DFT results

[DD-r2SCANH] tetragonal Ca2CoSi2O7 (space group P-42_1m): theoretical largest gap near E_F = 5.992 eV, theoretical highest occupied to lowest unoccupied eigenvalue gap = 5.992 eV, highest spin moment of any atom = 2.646 μ_B [experiment: ordered moment 3.1 μB (for Co, give or take 0.2, at 2 K, by neutron diffraction, on a single crystal)]
[r²SCAN] monoclinic IrPTe (space group P2_1/c), C_P, 1 in 8: theoretical largest gap near E_F = 0.562 eV, theoretical highest occupied to lowest unoccupied eigenvalue gap = 0.000 eV
[MN15] GaAlTe2 (space group P-6m2), Zn substituting for Ga, 1 in 8 (remark: doubtful): theoretical largest gap near E_F = 0.686 eV, cell spin magnetic moment = 0.500 μ_B, highest spin moment of any atom = 0.069 μ_B
[r2SCAN+rVV10] wurtzite GaN (space group P6_3mc), As_Ga, 1 in 18: theoretical largest gap near E_F = 1.289 eV, theoretical highest occupied to lowest unoccupied eigenvalue gap = 1.289 eV [experiment: undoped GaN (P63mc): band gap 3.4 eV (bulk)]
[HSE] monoclinic calcium tin oxide Ca2Sn3O8 (space group C2/m): theoretical largest gap near E_F = 4.372 eV, theoretical highest occupied to lowest unoccupied eigenvalue gap = 4.372 eV
[mTASK] orthorhombic scandium silver zirconium sulfide ScAgZrS4 (space group Imma), neutral v_Zr, 28-atom cell: theoretical largest gap near E_F = 1.383 eV, theoretical highest occupied to lowest unoccupied eigenvalue gap = 0.000 eV
[DD-RSH-CAM] cubic CaSiO3 perovskite (space group Pm-3m), Co substituting for Ca, 12.5% Co (remark: doubtful: the cell's symmetry or starting geometry may have kept it from a lower structure): theoretical largest gap near E_F = 7.730 eV, theoretical highest occupied to lowest unoccupied eigenvalue gap = 7.730 eV, highest spin moment of any atom = 2.902 μ_B
[mBEEF] rhombohedral Sr2PAt (space group R-3m), S_P, 1 in 7: theoretical largest gap near E_F = 2.252 eV, theoretical highest occupied to lowest unoccupied eigenvalue gap = 0.000 eV
[HSE06+D3(BJ)] rhombohedral Sb4S3SeTe2 (space group R3m), I_S (site 2 of 3), 8.33% I: theoretical largest gap near E_F = 0.642 eV, theoretical highest occupied to lowest unoccupied eigenvalue gap = 0.000 eV
[HSE] tetragonal magnesium aluminum oxide MgAl2O4 (space group I4_1/amd), Cr_Al, 1 in 8: theoretical largest gap near E_F = 5.539 eV, theoretical highest occupied to lowest unoccupied eigenvalue gap = 5.539 eV, cell spin magnetic moment = 3 μ_B, highest spin moment of any atom = 2.880 μ_B
[BEEF-vdW] orthorhombic GeF2 (space group P2_12_12_1), Cu_Ge, 1 in 8: theoretical largest gap near E_F = 3.733 eV, theoretical highest occupied to lowest unoccupied eigenvalue gap = 0.520 eV
[r²SCAN] monoclinic Pb3Cd5S6Te2 (space group Cm): theoretical largest gap near E_F = 1.283 eV, theoretical highest occupied to lowest unoccupied eigenvalue gap = 1.283 eV
[r2SCAN+D3(BJ)] triclinic Mg4Sc4Sn4PN11 (space group P1), middle pair (remark: doubtful: the cells may differ in a second way, such as a distortion that only some of them made, so their differences needn't come from the stated change): theoretical largest gap near E_F = 2.303 eV, theoretical highest occupied to lowest unoccupied eigenvalue gap = 2.303 eV
[evGW@r2SCAN] trigonal In7GaSe5S3 (space group P3m1), Al_In (site 1 of 7), 14.3% Al: theoretical largest gap near E_F = 1.827 eV, theoretical highest occupied to lowest unoccupied eigenvalue gap = 1.827 eV
[HSE] Sc2InGaN4 (space group Pmmm): theoretical largest gap near E_F = 1.419 eV, theoretical highest occupied to lowest unoccupied eigenvalue gap = 1.419 eV
[DD-RSH-CAM] tetragonal cadmium fluoride CdF2 (space group P4_2/mnm): theoretical largest gap near E_F = 8.641 eV, theoretical highest occupied to lowest unoccupied eigenvalue gap = 8.641 eV [experiment: CdF2 (cubic fluorite, Fm-3m): band gap 8.0 eV]